zincblende Si0.5Ge0.5 (+1.6% biaxial (110) strain at constant perpendicular cell length) was studied in DFT (PBE), where its strain energy per atom equals 6.357 meV per atom and its mean in-plane normal stress in the tension-positive convention equals 2.799 GPa.
ordered Na0.5Li0.5GeTaO5 (space group C2, No. 5) (external pressure of 8 GPa) was studied in DFT (PBEsol), where its volume equals 11.4 Å³ per atom.
Within DFT (PBE), ordered Mg0.5Zn0.5O (space group Ima2, No. 46) is found to have a ΔE relative to the P-4m2 configuration of 1.023 meV per atom.
WTaN2 (space group Imm2, No. 44) (+1.5% equibiaxial strain in (001)) was studied in PET-MAD-S 1.6 (machine-learned potential), where its volume equals 10.6 Å³ per atom.
Al2NP (space group P3m1, No. 156) was studied in PET-OMAD-S (machine-learned potential), where its lowest zone-centre optic mode frequency (negative when imaginary) equals 53.30 cm-1.
perovskite-type Mn4C was studied in DFT (PBE) (remark: doubtful), where its volume equals 10.7 Å³ per atom.
Within DFT (LDA), trigonal selenium (-1% [11-20] uniaxial strain) (remark: doubtful: it relaxed to a cell whose proportions differ from the given one's by over 8%) is found to have a computed direct gap Eg,dir of 0.229 eV. In the lab, unstrained Se (P3221) shows a smallest direct gap of 1.95 eV (at an unstated temperature).
Within Tersoff (force field), GeSi5 (space group C2/m, No. 12) (-2% [010] uniaxial strain) is found to have a volume of 20.2 Å³ per atom.